We ran DFT (PBE) on ordered Si₀.₅Sn₀.₁₂₅Ge₀.₃₇₅ in P2₁/m and found that its energy of formation is 0.08 eV/atom.
We ran DFT (PBEsol) on tetragonal CsAgCl₂ and found that its energy of formation is -1.26 eV/atom.
We ran DFT (PBE) on ZrTiNbN3 in Imm2 (remark: doubtful: it includes the strain energy of another functional's geometry) and found that its energy of formation is -1.43 eV/atom.
When M'-type yttrium tantalate is calculated with DFT (r2SCAN) (remark: doubtful: it includes the strain energy of another functional's geometry), the energy of formation is -3.60 eV/atom. As measured, it has a formation enthalpy of -2067 kJ/mol (M' monoclinic, powder, 298 K, oxide melt solution calorimetry with literature oxide enthalpies).
We ran DFT (PBE) on ordered In₀.₈Ga₀.₂Sb in R3m and found that its energy of formation is -0.12 eV/atom.
When NbWS₄ in Pm is calculated with PET-MAD-S 1.6 (machine-learned potential) (remark: doubtful: it includes the strain energy of another functional's geometry), the energy of formation is -1.07 eV/atom.
When ordered W₀.₅Mo₀.₅Se₂ in Pmmn is calculated with DFT (PBE) (remark: doubtful: it includes the strain energy of another functional's geometry), the energy of formation is -0.58 eV/atom.
We ran PET-OMat-S (machine-learned potential) on cooperite (platinum(II) sulfide) and found that its energy of formation is -0.44 eV/atom. In experiments on it, the formation enthalpy is -82.4 kJ/mol (cooperite, 298.15 K).
We ran TPSS on Al2AsSb in R3m and found that its energy of formation is -0.27 eV/atom.
When ordered LiTa₀.₅Nb₀.₅S₃ in R3 is calculated with WC (remark: doubtful: it includes the strain energy of another functional's geometry), the energy of formation is -0.99 eV/atom.
When Ta₂NbC₃ in I4/mmm is calculated with DFT (PBE), the energy of formation is -0.66 eV/atom.
We ran rev-vdW-DF2 on rhombohedral tungsten disulfide (remark: doubtful: it includes the strain energy of another functional's geometry) and found that its energy of formation is -0.96 eV/atom. Experiment gives WS2 (P63/mmc) a formation enthalpy of -62 kcal/mol (298 K).
We ran DFT (r2SCAN) on Cu₃TaTe₂Se₂ in Cmm2 (remark: doubtful: it includes the strain energy of another functional's geometry) and found that its energy of formation is -0.47 eV/atom.
We ran DFT (PBE) on In2ScGaAl4N8 in Cm and found that its energy of formation is -0.85 eV/atom.
When γ′-Cu₃Al is calculated with DFT (r2SCAN) (remark: doubtful: it includes the strain energy of another functional's geometry), the energy of formation is -0.20 eV/atom. Measurements on Cu3Al (phase not stated) find a formation enthalpy of -16.8 kcal/mol (298 K).
We ran SevenNet-l3i5 (machine-learned potential) on γ-CuI in F-43m and found that its energy of formation is -0.25 eV/atom. As measured, it has a formation enthalpy of -67.8 kJ/mol (298.15 K).
When zinc germanium nitride (ZnGeN₂) in R3m is calculated with SevenNet-l3i5 (machine-learned potential), the energy of formation is -0.06 eV/atom.
We ran DFT (PBE) on ZnSnSb2 in I-42d (remark: doubtful: it includes the strain energy of another functional's geometry) and found that its energy of formation is -0.04 eV/atom.
We ran DFT (r2SCAN) on Sc2AsPO8 in I-4m2 and found that its energy of formation is -2.82 eV/atom.
We ran DFT (r2SCAN) on InGaS₂Te in Imm2 and found that its energy of formation is -0.68 eV/atom.
When lithium hafnate (Li₂HfO₃) in C2/c is calculated with DFT (PBE), the energy of formation is -2.84 eV/atom. As measured, it has a formation enthalpy of -1774 kJ/mol (monoclinic, 298 K).
We ran DFT-LDA on an atomically thin sheet of Hf₃SSe₃Te₂ in Cm (1 layer) (remark: doubtful: it includes the strain energy of another functional's geometry) and found that its energy of formation is -1.17 eV/atom.
When ordered ZrSn₀.₅Ge₀.₅O₄ in Immm is calculated with SevenNet-l3i5 (machine-learned potential), the energy of formation is -2.42 eV/atom.
When marcasite-type copper diselenide is calculated with PET-OMat-S (machine-learned potential), the energy of formation is -0.09 eV/atom. In the lab, it shows a formation enthalpy of -39.31 kJ/mol (powder, 298.15 K, EMF).